First-principles data

1. Si: the Si(001) surface with 1 F, 1 Si and 1 H added, structure 16b5d8: our DFT code (PBEsol) E − E_initial -0.71 eV
2. M'-yttrium tantalate [#13]: r2SCAN formation energy -3.57 eV atom⁻¹ [observed: formation enthalpy = -2067 kJ/mol (M' monoclinic, powder, 298 K, oxide melt solution calorimetry with literature oxide enthalpies)]
3. BiBO3 [Pnma]: r2SCAN computed VBM–CBM gap 4.13 eV
4. AsB4P3 [#121]: r2SCAN computed VBM–CBM gap 1.38 eV
5. MoTe2 grown at 550 °C (anion share 0.7) with Nb at a doping level of 10^19.8 cm⁻³: HSE06 defect energies with mass action (remark: an upper limit) log10 of the compensating charge density in cm⁻³ 12
6. Si, doped with 10^19.85 cm⁻³ Ga, grown at 1200 °C: HSE (25% exact exchange in Si, 33% in Ge) defect energies with mass action log10 of the free hole concentration p in cm⁻³ 19.85, supersaturation (μ − μ_sat) -0.121 eV
7. ε-bismuth trioxide: r2SCAN mean atomic volume 18.2 Å3/atom [observed: volume = 17.62 Å³/atom (293 K, diffraction)]
8. +2%-strained Ag(100) surface at 270 K under an incident Ag flux of 0.5 ML/s: VASP (PBE) terrace migration energy Em 0.470 eV, activation energy for step descent 0.600 eV, base-10 logarithm of the areal density of islands in cm⁻² 12.78, uncovered seed fraction at 1 ML 30.0 %, fraction of atoms exchanged into the seed layer 0.0 %